DFT results

Ta2MoSi2C5 in P3m1, P3m1 order with 36% unlike pairs by r2SCAN => V/N 12 A^3/atom
ScCoC in P42/mmc, collinear AFM, moments changing sign from one (001) plane to the next by PBEsol (remark: doubtful) => total magnetic moment per atom 0.0 Bohr magnetons per atom
AgSc2AsSe2 in I-4m2 by r2SCAN => direction-averaged hole mass m_h (harmonic mean) 0.965 m0, G_H 8.42 GPa, VRH-averaged elastic modulus E 24.02 GPa, c11 73.07 GPa, c12 46.10 GPa
LiMnIrO6 in P-31m by PBEsol => E_f -1.2 eV atom⁻¹
In3Se3S in R-3m by SevenNet-0 (machine-learned potential) => V/N 28 A^3/atom
BiScO3 in R3m by LAK => direction-averaged hole mass m_h (harmonic mean) 2.552 m0
C51H33Cl3O4S4 in P1, 2 GPa by DD-RSH-CAM => calculated minimum direct energy gap 4.663 eV
C12H4Cl4S4 in P21/c, 2 GPa by HSE06+D3(BJ) => V/N 13 A^3/atom; vs experimental value: C12H4Cl4S4 (P21/c) at ambient pressure: volume 14.94 Å³/atom (123 K, diffraction)
CsRbNa4As2 in Pmm2 by PBEsol => minimum optical phonon frequency ω_min at the Γ point (imaginary modes negative) 47.21 cm^-1
CsLiHgF6 in P312 by r2SCAN => lattice parameter a 5.421 angstrom, c 6.575 angstrom, ρ_calc 4.509 g cm⁻³, mean nearest-neighbor separation 2.128 angstrom
Co6CuAg in Pmm2, at 10 GPa by HSE06 (remark: doubtful: the cells may be in different spin or electronic states, so their differences needn't come from the stated change) => total magnetic moment per atom 1.4 Bohr magnetons per atom
Ti3Ga in I4/mmm, (001) plane strained biaxially by +2% by LDA => calculated band-gap energy 0.0 eV
Zr2Sn in P63/mmc, on the lattice of Ti2Sn by r2SCAN => G_H 101.3 GPa, VRH-averaged elastic modulus E 265.4 GPa, c11 399.3 GPa, c12 204.4 GPa, c13 114.1 GPa, c33 430.7 GPa
Cu2MnI4 in Fmm2 by r2SCAN => total magnetic moment per atom 0.0 Bohr magnetons per atom
C4H3N3 in Pc by HSE06+D3(BJ) => calculated band-gap energy 5.5 eV
C22H10Cl4N2 in P-1 by PET-MAD-S 1.6+D3(BJ) (machine-learned potential) => V/N 13 A^3/atom; vs experimental value: volume 12.57 Å³/atom (174 K, diffraction)
SrAsH in R3m, (0001) plane strained biaxially by -1.5% by r2SCAN+rVV10 => energy at which optical absorption first reaches 10 per micrometre 2.107 eV, reflectivity at 589 nm 28.55 %, real part of the complex refractive index at 589 nm 3.221, extinction coefficient κ (λ = 589 nm) 0.466, real part of the complex refractive index at 193 nm 2.079, extinction coefficient κ (λ = 193 nm) 1.918
Al5Te6 in C2/m by HSE06 => V/N 26 A^3/atom
ordered SnSe0.5Te0.5 in Pmn21 by HSEsol => calculated minimum direct energy gap 1.093 eV
Pb4SnSe2Te3 in R-3m by r2SCAN => E_f -0.5 eV atom⁻¹
AgHS in Aem2 by rev-vdW-DF2 => direction-averaged hole mass m_h (harmonic mean) 0.532 m0
InAlB2N4 in P3m1 by PBEsol (remark: doubtful) => direction-averaged optical dielectric constant 6.638, long-wavelength index of refraction (isotropic average) 2.576
C8H4As2 in P21/c, 4 GPa by rVV10 (remark: doubtful: the cell isn't fully relaxed) => V/N 12 A^3/atom
WCrO6 in P4/nmm by PBEsol => V/N 14 A^3/atom
AlSH in P-6m2 by PBEsol => DOS within ~0.2 eV of E_F 0.163 states/eV per atom, Fermi-surface average of v_F 7.683 10⁵ m/s
Ge2SnTe4 in C2/m, (001) plane strained biaxially by -1.6% by LDA => calculated band-gap energy 0.0 eV
CrMo3C2N2 in P-6m2 by MACE-MPA-0 (machine-learned potential) => V/N 10 A^3/atom
Cu3AuSn6 in R-3m, [0001] axis strained by -3%, remaining dimensions unchanged by r2SCAN => mean nearest-neighbor separation 2.683 angstrom, smallest first-neighbour distance of gold 2.592 angstrom, maximum first-shell bond length around gold 2.872 angstrom
RhAuCu4 in Pmmm by PBEsol => DOS within ~0.2 eV of E_F 0.737 states/eV per atom
MnFe4Co2Pt in I4/mmm by HSE06 => calculated band-gap energy 0.0 eV
NbPt8 in I4/mmm by MACE-MPA-0 (machine-learned potential) (remark: without LO-TO splitting) => maximum zone-center phonon frequency (no LO-TO splitting) 184 cm^-1
YSc3Sb3Te in Imma by vdW-DF-cx (remark: doubtful: it includes the strain energy of another functional's geometry) => relative energy E_rel (reference: Amm2 ordering) 14.50 meV atom⁻¹